DFT results

When ZrO2 (phase not stated) is measured, the static permittivity is 25 (gate dielectric). PBEsol gives anatase-type ZrO2 (-0.75% [001] uniaxial strain) a static εr of 16. PBE predicts that La3Ti2AlO9 (P-3m1) (under +3% shear between [0001] and [11-20]) has an average nearest-neighbor distance of 2.075 Å, a distance from aluminum to the closest atom in its first coordination shell of 1.872 Å and a longest Al–neighbour distance in the first coordination sphere of 1.925 Å. GFN1-xTB (tight binding) gives LiW6Se8 (R-3) a B0 of 61 GPa. PBE predicts that SbTe4 (P4/mcc) (remark: doubtful) has a density of states N(E) averaged over approximately EF ± 0.2 eV of 0.351 states/eV per atom. MS2 gives Ge2Si5C5 (Cm) a density of states N(E) averaged over approximately EF ± 0.4 eV of 0.255 states/eV per atom. PBE gives ordered Hf0.2Zr0.8N (C2/m) (under +3% shear between [010] and [100]) a computed band-gap energy of 0.0 eV. PBEsol predicts that KBiS2 (Imma) has a mass per unit volume of 5.055 g/cm³, an average nearest-neighbor distance of 2.868 Å, an a-axis lattice constant of 8.172 Å, a b-axis lattice constant of 11.89 Å and a c of 8.444 Å. PBEsol predicts that a 2D form of ordered In0.5Ga0.5Se (+1% in-plane biaxial strain) (remark: without LO-TO splitting) has a highest phonon wavenumber at q = 0 (without LO–TO splitting) of 269 cm⁻¹. PET-OMAD-S (machine-learned potential) gives ZrTiSi2 (P-6m2) a Voigt–Reuss–Hill shear modulus of 65.73 GPa, a Hill-averaged Young's modulus of 167.3 GPa, an elastic stiffness coefficient c11 of 178.8 GPa, an elastic stiffness coefficient c12 of 95.92 GPa, an elastic stiffness coefficient c13 of 91.58 GPa and an elastic stiffness coefficient c33 of 189.9 GPa. PBE+D3(BJ) gives Bi3SbTe6 (R3m) ((0001)-plane biaxial strain: +1%) a mean atomic volume of 33 Å^3/atom. PET-OMat-S (machine-learned potential) gives K4PtPdC4 (P-3m1) a Voigt–Reuss–Hill shear modulus of 16.45 GPa, a Hill-averaged Young's modulus of 42.91 GPa, an elastic stiffness coefficient c11 of 38.14 GPa, an elastic stiffness coefficient c12 of 16.33 GPa, an elastic stiffness coefficient c13 of 9.63 GPa and an elastic stiffness coefficient c33 of 276.4 GPa. HSE06@PBE gives Li2CdSiO4 (C2/m) (-2.4% biaxial strain in the (001) plane) a computed band-gap energy of 3.8 eV. Measurements on CdTe (F-43m) find a volume of 34.01 Å³/atom (diffraction). PBE gives rock-salt CdTe a mean atomic volume of 29 Å^3/atom. PW91 gives BaTi2HfO6 (R32) a density of states N(E) averaged over approximately EF ± 0.2 eV of 0.348 states/eV per atom, a spin polarisation near the Fermi level of 65.26 % and a max. atomic spin moment ms of 0.734 μB. PBE gives TiSiC2 (R3m) (lattice fixed to that of ZrSiC2) a CBM effective mass of 0.82 m0. r2SCAN+D3(BJ) gives AlB3P4 (Pmm2) a mass per unit volume of 2.122 g/cm³, an average nearest-neighbor distance of 1.909 Å, an a-axis lattice constant of 3.340 Å, a b-axis lattice constant of 7.207 Å, a c of 5.961 Å and a mean first-shell distance at the P site of 1.911 Å. PBEsol predicts that LaYSc2O6 (I-42m) has an enthalpy of formation of -3.5 eV atom⁻¹. PBEsol gives HfTaGeO6 (Imm2) a density of states N(E) averaged over approximately EF ± 0.2 eV of 0.094 states/eV per atom. TPSS predicts that InAlPSb (P-4m2) has a mean atomic volume of 28 Å^3/atom. LAK gives NaSrTa2O6 (Cmmm) ((001)-plane biaxial strain: +1%) a density of states N(E) averaged over approximately EF ± 0.2 eV of 0.184 states/eV per atom, a total energy per atom referenced to zero strain of 1.789 meV/atom and a mean in-plane normal stress in the tension-positive convention of 2.701 GPa. PBE+D3(BJ) predicts that Ga6SeS5 (Cm) has an a-axis lattice constant of 15.64 Å, a b-axis lattice constant of 3.646 Å, a c of 11.44 Å, a mass per unit volume of 4.083 g/cm³, an average nearest-neighbor distance of 2.369 Å and a lattice angle β of the conventional cell of 124.9 degrees. PBEsol gives ordered PbTe0.5S0.5 (Ima2) (lattice fixed to that of Hg2TeS) an average nearest-neighbor distance of 2.906 Å and a Pb-site bond length averaged over the 2 nearest neighbours of 2.852 Å. PBE predicts that Ge4SnC3 (P3m1) ((0001)-plane biaxial strain: +1.5%) has a density of states N(E) averaged over approximately EF ± 0.2 eV of 0.208 states/eV per atom, a total energy per atom referenced to zero strain of 4.528 meV/atom and a mean in-plane normal stress in the tension-positive convention of 3.089 GPa. LDA predicts that TaNbS5 (I4mm) has an enthalpy of formation of -0.6 eV atom⁻¹. In experiments on CdI2 (CdI2 type, P-3m1), the bulk modulus is 18.04 GPa (298 K, isothermal, Hill average of single-crystal elastic constants, Brillouin scattering). LDA predicts that CdI2 (P4_2/nmc) has a B0 of 16 GPa. r²SCAN gives antiperovskite Ca3PbO (Pm-3m) (+1% uniaxial strain along [110]) a total energy per atom referenced to zero strain of 0.728 meV/atom and a stress along the uniaxial loading direction (positive for tension) of 1.159 GPa. Experimentally, CaS (Fm-3m) has a static permittivity of 9.3. PBE predicts that rock-salt CaS (Fm-3m) has a static εr of 12. SCAN predicts that PtPdSi2 (Pmn21) (+0.8% biaxial strain in the (100) plane) has a density of states N(E) averaged over approximately EF ± 0.2 eV of 0.228 states/eV per atom. PBEsol gives LaZn3Si2 (P6/mmm) (remark: doubtful) a density of states N(E) averaged over approximately EF ± 0.2 eV of 0.456 states/eV per atom. PBE gives CoGa3 (P4_2/mnm) (remark: doubtful: the average over energy may be far from the value at the Fermi level itself, and can even change the other way) a density of states N(E) averaged over approximately EF ± 0.4 eV of 0.391 states/eV per atom. PBE predicts that PdPtNi6 (P4/mmm) has a density of states N(E) averaged over approximately EF ± 0.2 eV of 1.544 states/eV per atom, a spin polarisation near the Fermi level of -69.26 % and a max. atomic spin moment ms of 0.779 μB. LDA gives ScGe2SbTe5 (P3m1) (remark: doubtful: the gap is so narrow that the bands may be inverted) a mh* (harmonic average over directions) of 0.083 m0.